Mg2ZrCr (P4/nmm) by r²SCAN -> density 3.93 g/cm³, energy above competing phases 25 meV/atom, cohesive energy 3.14 eV/atom, states at Fermi level 0.41 per eV per atom
Na2Mn3SiO6 (P31m) by HSE -> volume 13 Å³/atom
Ni3Pd13Te2 (C2/m) by r²SCAN -> formation energy -0.1 eV/atom
ordered Cr2Se1.5S1.5 (Cmc21) by r2SCAN+rVV10 -> bulk modulus 68 GPa
WZr2O7 (P21/c) by r2SCAN+rVV10 -> density 6.63 g/cm³, energy above competing phases 13 meV/atom, cohesive energy 7.23 eV/atom
Co2Ba2O5 (I41/amd) by HSE -> calculated least direct gap 3.19 eV
Ni4CoAc (P-6m2), double counting: fixed, bands: r2scan, kelvin: 600 by r2SCAN+DMFT at 600 K with a fixed double counting, paramagnetic -> paramagnet's gap by DMFT 0.0 eV, paramagnet's largest lasting local moment along one axis by DMFT 0.76 μB, largest instantaneous local moment along one axis by DMFT 1.51 μB
KTcO5As (C2/c) by r²SCAN -> largest atomic moment 1.37 μB, magnetisation 0.00 T, lead of parallel spins over the best other order -295 meV per magnetic atom
ReTi2O6 (Pbcn) by r²SCAN -> largest atomic moment 0.98 μB, magnetisation 0.00 T, lead of parallel spins over the best other order -161 meV per magnetic atom
VAs2O6 (P-31m) by r2SCAN+U -> bulk modulus 166 GPa
VCsF3 (P63/mmc) by r2SCAN+U -> net magnetic moment 0.0 μB/atom
MoSbO4 (Cc) by r2SCAN+U -> lead of the best altermagnetic order over the best other -41.6 meV per magnetic atom
Al2NiGeO6 (R3) by r2SCAN+U -> calculated least direct gap 4.32 eV
VCeO4 (C2/m) by HSE -> calculated least direct gap 1.83 eV; vs observed: VCeO4 (I41/amd): band gap 1.8 eV (powder, diffuse reflectance)
ScLaC2 (P21/m) by r2SCAN+rVV10 -> density 4.74 g/cm³, energy above competing phases 139 meV/atom, cohesive energy 6.29 eV/atom, states at Fermi level 0.25 per eV per atom
Hf2GaO4 (P1) by r²SCAN -> formation energy -3.2 eV/atom
CrNbP3 (Pmc21) by r2SCAN+rVV10 (remark: the magnetic order is undecided) -> largest atomic moment 2.06 μB, magnetisation 0.00 T, size of the spin polarisation at Fermi level 0.00 %, lead of parallel spins over the best other order -1 meV per magnetic atom
Al3Mo2Sr3 (Amm2) by r²SCAN -> density 3.68 g/cm³, energy above competing phases 99 meV/atom, cohesive energy 3.57 eV/atom, states at Fermi level 0.79 per eV per atom
AlCo2LaO5 (P3c1) by r2SCAN+U -> largest atomic moment 2.44 μB, magnetisation 0.00 T, lead of parallel spins over the best other order -67.4 meV per magnetic atom
Y2SbO5 (I4mm) by r2SCAN+rVV10 -> volume 15 Å³/atom
Ba5B29O4 (C2) by r²SCAN -> density 4.21 g/cm³, energy above competing phases 36 meV/atom, cohesive energy 6.17 eV/atom
SnRu4FeMnSb (P4/mmm) by r²SCAN -> largest atomic moment 3.67 μB, magnetisation 0.80 T, size of the spin polarisation at Fermi level 85 %, lead of parallel spins over the best other order 49 meV per magnetic atom
MnCuOSe (Pmmn) by r²SCAN -> density 5.89 g/cm³, energy above competing phases 63 meV/atom, cohesive energy 4.18 eV/atom, states at Fermi level 0.42 per eV per atom
Sr3NiPd8 (R3m), (10-11) surface by r²SCAN -> surface energy 1.2 J/m2
BeSrO2 (P3121) by r²SCAN -> formation energy -2.9 eV/atom
Co5Nb3B2 (P4/mbm) by r²SCAN (remark: the magnetic order is undecided) -> largest atomic moment 1.21 μB, magnetisation 0.60 T, size of the spin polarisation at Fermi level 77 %, lead of parallel spins over the best other order 1 meV per magnetic atom
WVCoN4 (P4122) by r²SCAN -> net magnetic moment 0.3 μB/atom
MnGeO5B (P21/c) by r2SCAN+U -> largest atomic moment 3.41 μB, magnetisation 0.64 T, lead of parallel spins over the best other order 1 meV per magnetic atom
Fe2TlCsO4 (P1) by HSE -> calculated least direct gap 3.54 eV
Mg3MoN4 (C2/m) by r²SCAN -> formation energy -0.8 eV/atom
NbIr2Ba3KO12 (R3m) by r²SCAN (remark: the magnetic order is undecided) -> largest atomic moment 0.96 μB, magnetisation 0.00 T
CsTe3I (C2) by r²SCAN -> volume 41 Å³/atom